{"compound": "SiIn", "space_group": "I-4m2, No. 119", "method": "PET-OMAD-S (machine-learned potential)", "atomic volume [Å³ per atom]": 21}
{"compound": "ErMn4Al8", "space_group": "I4/mmm, No. 139", "method": "GGA-PBE", "atomic volume [Å³ per atom]": 15}
{"compound": "Mg2PtO4", "space_group": "Imma, No. 74", "system": "-1.5% uniaxial strain parallel to [001]", "method": "LDA", "atomic volume [Å³ per atom]": 11}
{"compound": "Cu4PbP10", "space_group": "R3m", "method": "MACE-MPA-0 (machine-learned potential)", "atomic volume [Å³ per atom]": 19}
{"compound": "Ba2Mn2Sb2O", "space_group": "P63/mmc, No. 194", "system": "-1.5% uniaxial strain parallel to [0001]", "method": "PET-OMat-S (machine-learned potential)", "atomic volume [Å³ per atom]": 29, "measured": "unstrained Ba2Mn2Sb2O (P63/mmc): volume 27.50 Å³/atom (diffraction)"}
{"compound": "Mg8S4Se3Te", "space_group": "P3m1", "system": "+1.5% biaxial strain in the (0001) plane", "method": "r²SCAN", "atomic volume [Å³ per atom]": 26}
{"compound": "ordered In0.25Sc0.75N", "space_group": "Pmm2, No. 25", "system": "under biaxial strain of +3% in the (001) plane", "method": "MACE-MPA-0+D3(BJ) (machine-learned potential)", "atomic volume [Å³ per atom]": 14}
{"compound": "ordered In0.5Ga0.5S", "space_group": "P63mc, No. 186", "method": "PBE+D3(BJ)", "atomic volume [Å³ per atom]": 24}
{"compound": "sulvanite copper niobium selenide", "method": "GGA-PBEsol", "atomic volume [Å³ per atom]": 22}
{"compound": "ZrNiGe2Si2", "space_group": "C2, No. 5", "method": "GGA-PBEsol", "atomic volume [Å³ per atom]": 15}
{"compound": "GeSb2Se2Te2", "space_group": "Imm2", "method": "PET-OMAD-S (machine-learned potential)", "atomic volume [Å³ per atom]": 29}
{"compound": "yttrium monoaluminate", "space_group": "R-3c, No. 167", "method": "GGA-PBE", "atomic volume [Å³ per atom]": 10, "measured": "YAlO3 (P63/mmc): volume 12.34 Å³/atom (diffraction)"}